r²SCAN run on Sr₃Ag₂Mg₂P₄ [P3̄m1, No. 164], (101̄0)-plane biaxial strain: -1% finished: average volume per atom = 23 Å^3/atom
r2SCAN+rVV10+SOC run on stannic oxide (SnO₂) [C2/m, No. 12] finished: average volume per atom = 14 Å^3/atom; vs experimental value: SnO2 (P42/mnm): volume = 11.91 Å³/atom (diffraction)